LaFe4P12 (Im-3): calculated and measured properties

### Debye temperature
| source | value | notes |
|---|---|---|
| expt. | 670 K | polycrystal, calorimetric, relaxation calorimetry |
| DFT (r2SCAN) | 686 K | calculated |

### Lattice constant a
| source | value | notes |
|---|---|---|
| expt. | 7.832 Å | filled skutterudite |
| expt. | 7.831 Å | powder X-ray diffraction |
| expt. | 7.834 Å | single crystal, 300 K, synchrotron X-ray azimuthal scan |
| DFT (PBEsol) | 7.743 Å | calculated |
| DFT (LDA) | 7.712 Å | calculated |
| DFT (PBE) | 7.826 Å | calculated |

### Density
| source | value | notes |
|---|---|---|
| expt. | 5.08 g/cm³ | X-ray density, X-ray diffraction |
| DFT (r2SCAN) | 5.13 g/cm³ | calculated |
| DFT (PBEsol) | 5.251 g/cm³ | calculated |
| DFT (PBE) | 5.08 g/cm³ | calculated |
| DFT (LDA) | 5.314 g/cm³ | calculated |